Simulation summary

When triclinic In2CuS3I (space group #1) is calculated with HSE06, the atomic volume is 27.3 Å3/atom.

We ran HSE06+D3 on AgIn3As2Te2 (space group C2) and found that its net magnetization is 0.00 μB per atom.

We ran r2SCAN on neutral Va_Mn in hexagonal Ir3MnTb2 (space group #194) (remark: 4f moments left out) and found that its ΔM_tot per vacancy is 2.83 μ_B.

When CsCl-type magnesium oxide is calculated with r2SCAN, the enthalpy of formation is -2.16 eV per atom. As measured, MgO (Fm-3m) has a formation enthalpy of -601.6 kJ/mol.

We ran r2SCAN+rVV10 on triclinic MoGa15Se40 (space group #1) and found that its density ρ is 4.97 g/cc, its E_hull (compound itself excluded from the hull) is 71 meV/atom and its cohesive energy (E_coh) is 3.28 eV per atom.

We ran r2SCAN on orthorhombic Ta24Hf24CoN24 (space group #42) (without spin polarization) and found that its calculated band gap is 0.00 eV.

When Ru2O5 (space group C2/c) is calculated with r2SCAN, the density ρ is 6.33 g/cc, the E_hull (compound itself excluded from the hull) is -6 meV/atom, the cohesive energy (E_coh) is 4.84 eV per atom and the electronic DOS g(EF) is 0.05 per eV per atom.

When trigonal FeMn2Ge3 (space group #143) is calculated with r2SCAN, the atomic volume is 13.8 Å3/atom.

We ran HSE06 with spin-orbit coupling where it matters, averaged at 300 K, over all directions on rhombohedral IrAgS2 (space group #166) and found that its avg. mh* at the HSE06 level is 0.92 m0.

When CaTa11N12 (space group R32) is calculated with r2SCAN, the enthalpy of formation is -1.22 eV per atom.

When the (041) surface of Fe7Ni5 (space group Cmmm) is calculated with r2SCAN, the surface energy per unit area is 2.47 J/m2.

We ran r2SCAN, against HSE06's band edges on Co_Si in silicon-I and found that its donor ionisation energy (EC − ED) is 0.87 eV, its acceptor ionization energy ΔEA from the valence band edge is 0.81 eV and its depth ΔE of the deepest defect level from the closer of Ec and Ev is 0.33 eV.

We ran r2SCAN on tetragonal Ni4LiO5 (space group #87) and found that its maximum atomic magnetic moment μ_max is 1.49 μ_B, its magnetization is 0.00 T, its magnitude of the spin polarisation of the Fermi-level density of states is 0.00 % and its E(lowest non-FM order) − E(FM) is -42 meV per magnetic atom.

We ran r2SCAN+rVV10 on Th3P4-type U3As4 (space group #220) and found that its net magnetization is 0.86 μB per atom. In experiments on it, the net moment is 0.793 μB/atom (at 4 K, from the magnetisation, on a single crystal).

We ran r2SCAN+rVV10 on A15 PtMo3 (221) and found that its WF is 4.44 eV.

We ran r2SCAN+U+rVV10 on monoclinic chromium metaphosphate (CrP3O9) (space group #9) (remark: the magnetic order is undecided) and found that its net magnetization is 0.23 μB per atom.

We ran an optimally tuned hybrid (PBE-based) on Sr2HfO4 (space group P42/ncm) and found that its tuned short-range Hartree–Fock exchange fraction is 26.5 % and its Wannier spread Ω of the orbital used for tuning is 1.27 Å².

When the (10-10) surface of Zr6RhTe2 (space group P-62m) is calculated with r2SCAN, the r2SCAN-calculated hydrogen adsorption energy ΔE_H is -1.391 eV.

We ran r2SCAN on the (130) surface of MoZn5 (space group Cmmm) and found that its WF is 4.34 eV.

When F_i in monoclinic Ir2La2Si (space group #15) is calculated with r2SCAN, the binding energy of a single interstitial F atom is 4.09 eV, the lattice volume expansion due to a single fluorine interstitial is 9.9 Å^3 and the difference in total cell magnetic moment (with minus without one interstitial F atom) is 0.00 μ_B.

We ran r2SCAN on tetragonal CoNdGe3 (space group #107) and found that its density ρ is 7.72 g/cc, its E_hull (compound itself excluded from the hull) is -14 meV/atom and its electronic DOS g(EF) is 0.33 per eV per atom.

We ran r2SCAN+rVV10 on trigonal Gd2NBr2 (space group #164) and found that its bulk modulus K is 41 GPa.

When tetragonal CoZrBC (space group #129) is calculated with r2SCAN (remark: the magnetic order is undecided), the net magnetization is 0.03 μB per atom.

We ran a fit to the RPA's screening (on r2SCAN's bands) on orthorhombic ordered Cd0.75Zn0.25O (space group #31) and found that its range-separation parameter of the model dielectric function is 1.27 Å⁻¹.